| formula | symmetry | case | theory | remark | result | experimental value |
|---|---|---|---|---|---|---|
| CoCuSi2 | Pmn21 | - | DFT (PBE) | - | calculated E_gap 0.00 eV | - |
| ScIn2AlO6 | P-6m2, No. 187 | - | MACE-MPA-0 (machine-learned potential) | - | bulk modulus B_0 159 GPa | - |
| Zr2AgC | P63/mmc, No. 194 | (0001) in-plane biaxial strain of +0.5% | DFT (PBEsol) | - | out-of-plane strain normal to (0001) -0.385 % | - |
| CoNiB2 | P4/mmm, No. 123 | - | MACE-MPA-0 (machine-learned potential) | - | elastic stiffness c44 133.0 GPa; Poisson's ratio (Voigt–Reuss–Hill average) 0.337; aggregate compressional wave velocity V_P 8.475 km s⁻¹; shear sound speed (polycrystalline) 4.202 km s⁻¹; elastic-constant Debye temperature T_D 712.0 K | - |
| Ba2AgSi3 | Fddd, No. 70 | +1.2% [001] uniaxial strain | PET-OMat-S+D3(BJ) (machine-learned potential) | - | volume per atom 26.1 Å3/atom | unstrained Ba2AgSi3 (Fddd): volume 26.30 Å³/atom (diffraction) |
| NiCdO4 | Imma | - | PET-OMAD-S (machine-learned potential) | - | lowest optical phonon frequency at Γ (imaginary shown as negative) 17.73 cm-1 | - |
| RhNi3CuAl5 | P4mm, No. 99 | - | revTPSS | doubtful: it includes the strain energy of another functional's geometry | ΔE_f -0.65 eV/atom | - |
| TaNbCN | P-6, No. 174 | (11-20) in-plane biaxial strain of +0.75% | MACE-MPA-0 (machine-learned potential) | - | strain-induced change in total energy 1.495 meV atom⁻¹; mean in-plane stress (negative in compression) 2.704 GPa | - |